ordered In$_{0.5}$Ga$_{0.5}$P$_{0.5}$As$_{0.5}$ (R3m, #160), under biaxial strain of -1.5% in the (0001) plane by DFT (PBE) → average volume per atom 24.5 Å³ per atom
rhodochrosite (MnCO3) (R-3c) by MACE-MPA-0 (machine-learned potential) (remark: without LO-TO splitting) → top zone-centre optical mode 1335 cm-1; vs experimental value: highest zone-centre phonon 1419 cm⁻¹ (rhodochrosite (calcite type), 300 K, Raman spectroscopy)